Computed values

At the PBE level, cubic RbKCa₂F₆ in Fm-3m (remark: without LO-TO splitting) shows a highest optical phonon frequency at Γ of 457 cm^-1.
At the SevenNet-l3i5 (machine-learned potential) level, SbGa2AlN4 in P-42m (remark: without LO-TO splitting) shows a highest optical phonon frequency at Γ of 607 cm^-1.
At the rigid-ion Morse (force field) level, rhombohedral MnZrO₃ in R3c (remark: without LO-TO splitting) shows a highest optical phonon frequency at Γ of 872 cm^-1.
According to r2SCAN, hcp rhodium metal in P6₃/mmc (P = 3 GPa) (remark: without LO-TO splitting) has a highest optical phonon frequency at Γ of 253 cm^-1.
According to r2SCAN, cubic YPtBi (yttrium platinum bismuthide) in F-43m (remark: without LO-TO splitting) has a highest optical phonon frequency at Γ of 162 cm^-1.
According to PET-OMAD-S (machine-learned potential), antifluorite dipotassium oxide (remark: without LO-TO splitting) has a highest optical phonon frequency at Γ of 196 cm^-1.
Measurements on unstrained BaCd2P2 (P-3m1) find a highest zone-centre phonon of 262 cm⁻¹ (powder, Raman). According to PBE, trigonal BaCd₂P₂ in P-3m1 ((11-20) in-plane biaxial strain of +0.5%) (remark: without LO-TO splitting) has a highest optical phonon frequency at Γ of 242 cm^-1.
According to PET-MAD-S 1.6 (machine-learned potential), Heusler LiAg2Sn in Fm-3m (remark: without LO-TO splitting) has a highest optical phonon frequency at Γ of 266 cm^-1.
According to PBEsol, tetragonal Al₄PSbAs₂ in I-4 ((001) in-plane biaxial strain of +0.8%) (remark: without LO-TO splitting) has a highest optical phonon frequency at Γ of 386 cm^-1.
At the PBE level, a sheet of AuBr (remark: without LO-TO splitting) shows a highest optical phonon frequency at Γ of 233 cm^-1.
According to LDA, Hg2SeS in P-4m2 (-3.6% biaxial strain in the (100) plane, other dimensions held) (remark: without LO-TO splitting) has a highest optical phonon frequency at Γ of 279 cm^-1.
At the MACE-MPA-0 (machine-learned potential) level, monoclinic CaHfAg₇Hg₃ in Pm (remark: without LO-TO splitting) shows a highest optical phonon frequency at Γ of 172 cm^-1.